Formula, Symmetry, System, Method, Remark, Result, lab value
KMnP, P4/nmm, "rubidium at the potassium position, under -1.5% of biaxial strain in the (001) plane, 25% Rb", DFT (PBE), not the ground state, a 3.737 angstrom; c 11.02 angstrom; average bond length at the dopant site (4 nearest neighbors) 3.389 angstrom; relative change in mean atomic volume 2.165 %, -
CuC2N2S2, -, "iron at the copper position in a sheet, 1 in 5", DFT-LDA, not the ground state, a 3.613 angstrom; cell length b 5.428 angstrom; vertical distance between the top and bottom atoms 4.046 angstrom; average bond length at the dopant site (2 nearest neighbors) 1.810 angstrom; areal strain based on area per atom -2.394 %, -
InAl2N3, Cmc2_1, -, r2SCAN meta-GGA, -, a 9.760 angstrom; cell length b 5.611 angstrom; c 5.199 angstrom; mass density 4.919 g/cm³; mean nearest-neighbour distance 1.934 angstrom; separation of the closest pair of atoms 1.888 angstrom, -
Ge2Si3, C2/m, -, r2SCAN meta-GGA, -, a 6.774 angstrom; cell length b 3.910 angstrom; c 16.12 angstrom, -
Mo2ReS3Se3, Cm, -, r2SCAN+D3(BJ), -, a 16.82 angstrom; cell length b 3.292 angstrom; c 6.546 angstrom; mass density 6.794 g/cm³; mean nearest-neighbour distance 2.427 angstrom; β (conventional cell) 106.5 deg, -
SnGe3, Cm, -, DFT (PBE), -, a 7.345 angstrom; cell length b 4.240 angstrom; c 7.356 angstrom; mass density 5.175 g/cm³; mean nearest-neighbour distance 2.547 angstrom; avg. distance from Ge to its 4 NNs 2.583 angstrom, -
smithsonite (ZnCO3), -, -, DFT (PBE), -, a 4.720 angstrom; c 15.26 angstrom, "a = 4.66, c = 15.02 Å (smithsonite)"
InAlSn2O6, R3, -, DFT (PBEsol), -, a 5.441 angstrom; c 14.42 angstrom, -
NaNbO3, R3c, -, DFT (PBEsol), -, a 5.489 angstrom; c 13.70 angstrom; mass density 4.566 g/cm³; mean nearest-neighbour distance 1.998 angstrom; avg. distance from Na to its 6 NNs 2.479 angstrom, "a = 5.481, c = 13.685 Å (12 K, neutron powder diffraction); NaNbO3 (natroniobite): density = 4.4 g/cm³ (natural mineral, specific gravity)"
3R delafossite YCuO2, -, "magnesium at the copper position, 1 in 7", DFT (PBEsol), -, a 3.502 angstrom; c 17.09 angstrom; average bond length at the dopant site (2 nearest neighbors) 1.921 angstrom; relative change in mean atomic volume 0.486 %, -
TaVN2, P-6, -, DFT (PBEsol), -, a 5.040 angstrom; c 5.633 angstrom; mass density 10.45 g/cm³; mean nearest-neighbour distance 1.975 angstrom; avg. distance from Ta to its 6 NNs 2.127 angstrom, -
GaAl4PAs4, R3m, -, DFT (PBE), -, a 4.022 angstrom; c 49.21 angstrom, -